Calculations on GeSiO$_4$ (P$\bar{4}$2$_1$m, #113) (biaxially strained by -1.6% in the (100) plane) with HSE06@PBE yield a calculated minimum vertical band gap of 5.316 eV. With optB88-vdW, we obtain for C$_5$BCl$_2$MnO$_5$ (Fdd2, #43) (under 2 GPa pressure) a calculated minimum vertical band gap of 3.543 eV. With HSEsol, we obtain for PBr$_5$ (P4/nmm, #129) a calculated minimum vertical band gap of 0.676 eV. Calculations on InHSe (P-1) with HSE06+D3(BJ) yield a calculated minimum vertical band gap of 2.161 eV. With LDA, we obtain for CuNCO (Cm) (+1.2% uniaxial strain along [010]) a calculated minimum vertical band gap of 2.626 eV. With rSCAN, we obtain for the yttrium scandium indium nitride Y$_6$ScInN$_8$ (P2/m, #10) (biaxially strained by -0.5% in the (100) plane) a calculated minimum vertical band gap of 0.882 eV. With HSE06, we obtain for AlBNP (C2/m, #12) a calculated minimum vertical band gap of 2.318 eV and a hole effective mass (harmonic mean over directions) of 0.684 m_e. Calculations on Li2HgGeS2Se2 (Fmm2) (+2% biaxial strain in the (001) plane, other dimensions held) with HSE06 yield a calculated minimum vertical band gap of 2.000 eV, a strain-induced change in total energy of 5.367 meV per atom and a half-trace of the in-plane stress tensor (compression negative) of 1.792 GPa. Calculations on the zinc telluride ZnTe ([110], [001] shear strain component = +1.12%) with r2SCAN yield a calculated minimum vertical band gap of 1.760 eV. As measured, unstrained ZnTe (F-43m) has a band gap of 2.3 eV (bulk). Calculations on Bi$_2$O$_2$Te (I4/mmm, #139) ([100], [001] shear strain component = +1.5%) with HSE12s yield a calculated minimum vertical band gap of 1.697 eV. Calculations on the gold aluminum gallium oxide Au$_2$AlGaO$_4$ (R$\bar{3}$m, #166) (using the Ag$_2$AlGaO$_4$ cell parameters) with r2SCAN yield a calculated minimum vertical band gap of 2.171 eV. Calculations on C$_6$H$_5$NSe$_3$ (P2$_1$/m, #11) (under 1 GPa pressure) with rVV10 yield a calculated minimum vertical band gap of 0.635 eV. Calculations on Cd$_7$Se$_5$Te$_2$ (R3m, #160) with GW (G0W0@r2SCAN) yield a calculated minimum vertical band gap of 0.981 eV. With r2SCAN, we obtain for SrPO$_3$ (I4/mmm, #139) a calculated minimum vertical band gap of 2.651 eV. With HSE06, we obtain for the zirconium titanium palladium silicide ZrTiPd$_2$Si$_2$ (R3m, #160) a calculated minimum vertical band gap of 1.692 eV, a G$_{Hill}$ of 63.73 GPa, a VRH-averaged elastic modulus E of 168.4 GPa, a stiffness matrix element C11 of 258.3 GPa, a stiffness matrix element C12 of 112.4 GPa and a stiffness matrix element C13 of 100.7 GPa. Calculations on the tin selenide SnSe$_2$ (Fd$\bar{3}$m, #227) with HSE06 yield a calculated minimum vertical band gap of 1.224 eV. Experiment gives SnSe2 (P-3m1) a smallest direct gap of 1.62 eV (optical measurement). With r2SCAN+D3(BJ), we obtain for C6F8O4 (P-1) (at 1.5 GPa) a calculated minimum vertical band gap of 3.476 eV. With revM06, we obtain for chalcopyrite-type ZnGeP$_2$ (biaxially strained by -1% in the (110) plane) a calculated minimum vertical band gap of 3.186 eV. Experiment gives unstrained ZnGeP2 (chalcopyrite, I-42d) a smallest direct gap of 2.37 eV (300 K, A transition, pseudodirect material). Calculations on thortveitite-type Sc$_2$Ge$_2$O$_7$ (C2/m, #12) with HSE06 yield a calculated minimum vertical band gap of 6.323 eV. Calculations on KNaBeGeCl$_6$ (R3, #146) (biaxially strained by +1% in the (0001) plane) with HSE06 yield a calculated minimum vertical band gap of 5.360 eV, a strain-induced change in total energy of 0.254 meV per atom and a half-trace of the in-plane stress tensor (compression negative) of 0.171 GPa. With HSE06, we obtain for Ta2Pd2AlIn (P-4m2) a calculated minimum vertical band gap of 0.589 eV, a G$_{Hill}$ of 72.93 GPa, a VRH-averaged elastic modulus E of 190.4 GPa, a stiffness matrix element C11 of 269.3 GPa, a stiffness matrix element C12 of 94.75 GPa and a stiffness matrix element C13 of 124.9 GPa. With GW (G0W0@r2SCAN), we obtain for InGa$_7$Te$_3$Se$_5$ (P3m1, #156) (biaxially strained by -3% in the (0001) plane) a calculated minimum vertical band gap of 1.254 eV. With LDA, we obtain for Ca$_2$Sr$_2$SiGe (P$\bar{4}$m2, #115) (under 3 GPa pressure) a calculated minimum vertical band gap of 0.474 eV. Calculations on the calcium bismuth niobium oxide Ca$_2$BiNbO$_6$ (C2/m, #12) ([010] axis strained uniaxially by -2%) with HSE06 yield a calculated minimum vertical band gap of 3.161 eV, a hole effective mass (harmonic mean over directions) of 0.521 m_e, a strain-induced change in total energy of 3.075 meV per atom and a σ (uniaxial, tension positive) of -3.321 GPa. Calculations on the lanthanum nickel zinc oxide La$_2$NiZnO$_6$ (R$\bar{3}$, #148) with HSE06 yield a calculated minimum vertical band gap of 2.581 eV. With evGW0@r2SCAN, we obtain for CsAlS2 (C2/c) (-2.25% uniaxial strain along [010]) a calculated minimum vertical band gap of 5.677 eV. With r2SCAN, we obtain for SnGeO4 (Cmmm) (-1.2% biaxial strain in the (100) plane) a calculated minimum vertical band gap of 1.976 eV. Calculations on CSe$_2$ (P4$_2$/mnm, #136) with PBEsol+D3 yield a calculated minimum vertical band gap of 2.310 eV. Calculations on monoclinic ZrO$_2$ ([010], [100] shear strain component = +3%) with GW (G0W0@r2SCAN) yield a calculated minimum vertical band gap of 5.358 eV. When unstrained ZrO2 (monoclinic, P21/c) is measured, the smallest direct gap is 5.3 eV (electron energy loss spectroscopy). Calculations on Hg$_3$Cd$_5$S$_7$Se (P3m1, #156) with B1WC yield a calculated minimum vertical band gap of 1.104 eV. Calculations on the sodium aluminum telluride NaAlTe$_2$ (I$\bar{4}$2d, #122) with PBEsol+D3(BJ) (remark: doubtful: it relaxed to a cell whose proportions differ from the given one's by over 8%) yield a calculated minimum vertical band gap of 2.060 eV. With HSE06, we obtain for the lead scandium oxide Pb$_3$Sc$_4$O$_9$ (R3, #146) a calculated minimum vertical band gap of 3.384 eV and a hole effective mass (harmonic mean over directions) of 1.171 m_e.